Calculated properties

crystal  symmetry  system  method  remark  result  experimental value
monoclinic RbNa3Hg  P2_1/m, No. 11  -  r²SCAN+rVV10  -  magnetic moment per atom 0.00 Bohr magnetons per atom  -
tetragonal LiCuGa2Se4 (102) surface  I-4, No. 82  -  r²SCAN  -  surface formation energy 0.49 J/m^2  -
rhombohedral Bi2S3 (0001) surface  R-3m, No. 166  -  RPBE  -  H adsorption energy (RPBE) 1.04 eV  -
hexagonal MgNi6Ga6  P6/mmm, No. 191  -  r²SCAN  -  G-modulus 64 GPa; elastic modulus (E) 167 GPa  -
rhombohedral Rb2LaIO6  R-3m, No. 166  -  r²SCAN  -  magnetic moment per atom 0.00 Bohr magnetons per atom  -
trigonal Ta3S4  P-3m1, No. 164  -  r²SCAN  -  ΔEf -0.98 eV per atom  -
tetragonal Hf4N5  I4/m, No. 87  -  DFT-LDA  -  magnetic moment per atom 0.00 Bohr magnetons per atom  -
tetragonal Fe2Pt  I4/mmm, No. 139  -  r²SCAN  -  G-modulus 34 GPa; elastic modulus (E) 95 GPa  -
cubic LiRh2Bi  Fm-3m, No. 225  -  r²SCAN  with spin-orbit coupling  energy relative to the most stable decomposition products 42 meV atom⁻¹  -
triclinic Cu16Zn7FeSn8Se24S8  P1, No. 1  -  r²SCAN  -  density 5.41 g cm⁻³; energy relative to the most stable decomposition products 20 meV atom⁻¹; cohesive energy 3.41 eV per atom  -
scheelite-type YAsO4  I4_1/a, No. 88  -  r²SCAN  -  volume per atom 11.7 Å^3/atom  YAsO4 (I41/amd): volume 12.40 Å³/atom (diffraction)
triclinic Zn4CrSn3P16O48  P1, No. 1  -  r²SCAN  -  ΔEf -2.13 eV per atom  -
orthorhombic ZnGaAlO4  Imma, No. 74  Mn_{Ga}  r²SCAN, against HSE06's band edges  -  donor energy level below the bottom of the conduction band 2.05 eV; acceptor ionisation energy (EA − EV) 4.09 eV; energy separation between the deepest defect level and the nearest band edge 2.05 eV  -
hexagonal KCrO2  P6_3/mmc, No. 194  -  HSE  -  calculated energy band gap 4.90 eV  -
tetragonal Cd3BeS4 (110) surface  I-42m, No. 121  -  r²SCAN+rVV10  -  surface formation energy 0.63 J/m^2  -
trigonal Ba2Ni2Ga  P-3m1, No. 164  -  r²SCAN+rVV10  -  compression modulus 27 GPa  -
cubic Ba3WO6  Fm-3m, No. 225  -  r²SCAN  -  density 6.62 g cm⁻³; energy relative to the most stable decomposition products 106 meV atom⁻¹; cohesive energy 5.95 eV per atom  -
orthorhombic Pt3Ge2  Pnma, No. 62  -  r²SCAN  -  density 15.06 g cm⁻³; energy relative to the most stable decomposition products 5 meV atom⁻¹; cohesive energy 5.40 eV per atom; electronic density of states at the Fermi level N(EF) 0.30 per eV per atom  -
monoclinic Hf6IrMo11O48  Cm, No. 8  -  r²SCAN+rVV10  -  density 5.17 g cm⁻³; energy relative to the most stable decomposition products 52 meV atom⁻¹; cohesive energy 6.24 eV per atom  -
triclinic La5C2Cl9  P-1, No. 2  -  a learned potential, on slabs that it relaxed and DFT didn't  -  average surface energy of the equilibrium crystal shape from slabs relaxed with a machine-learned potential rather than DFT 0.509 J/m^2; percentage area of the dominant form in the equilibrium habit, from slabs optimised with a machine-learned interatomic potential and not DFT 14 %; Wulff shape flatness (MLIP-relaxed slabs, no DFT relaxation) 1.16; elongation of the equilibrium crystal shape from slabs relaxed with a machine-learned potential rather than DFT 1.22; sphericity Ψ of the Wulff construction from slabs optimized with a machine-learned interatomic potential and not with DFT 0.93  -
monoclinic Ba2Y2O5  C2/m, No. 12  -  a fit to the RPA's screening (on r²SCAN's bands)  -  screening parameter μ 1.36 Å⁻¹  -
monoclinic YSb3Se6  P2_1/m, No. 11  neutral V_{Sb}, Sb-rich limit  r²SCAN+rVV10  -  energy of formation 1.11 eV  -
tetragonal Sc11Ge10 (103) surface  I4/mmm, No. 139  -  r²SCAN  -  surface formation energy 1.29 J/m^2  -
cubic Cu7Ag (331) surface  Fm-3m, No. 225  -  r²SCAN  -  surface formation energy 1.56 J/m^2  -
monoclinic Ge23O44(CO4)  C2, No. 5  compare: mixture  PBEsol against the same mixture relaxed again  -  PBEsol energy relative to the mixture of competing phases 103 meV atom⁻¹  -
tetragonal ZrTaN (110) surface  P4/nmm, No. 129  -  r²SCAN  -  E_vac − EF 3.81 eV  -
CaMn2O4 marokite  -  -  HSE  -  calculated Eg^dir 3.90 eV; density 4.64 g cm⁻³; energy relative to the most stable decomposition products -52 meV atom⁻¹  density 4.63 g/cm³ (marokite, single crystal, X-ray density)
tetragonal CaSc5Pd6  P4/mmm, No. 123  -  r²SCAN  -  volume per atom 18.5 Å^3/atom  -
layered perovskite Ca3Ti2O7  -  -  r²SCAN  -  high-frequency dielectric constant ε∞ 4.88; lowest optical phonon frequency ω_opt(Γ) 108 cm-1; highest optical phonon frequency for q → 0 including the nonanalytic term 805 cm-1  -
orthorhombic ordered Mg0.4Cd0.6Se (110) surface  Cmc2_1, No. 36  -  r²SCAN+rVV10  -  surface formation energy 0.51 J/m^2  -
Mg3Hg2Se5  I-4m2  -  the study of doping limits (r²SCAN+rVV10, against HSE06's band edges)  -  n-type dopability limit below the conduction-band minimum (CBM) -0.22 eV; VBM-referenced Fermi energy at the hole-doping limit 0.15 eV; doping limit (lesser of n-type and p-type) -0.22 eV  -
tetragonal MgB2C2  I4/mcm, No. 140  -  the study of doping limits (r²SCAN, against HSE06's band edges)  -  n-type dopability limit below the conduction-band minimum (CBM) -0.39 eV; VBM-referenced Fermi energy at the hole-doping limit -0.06 eV  -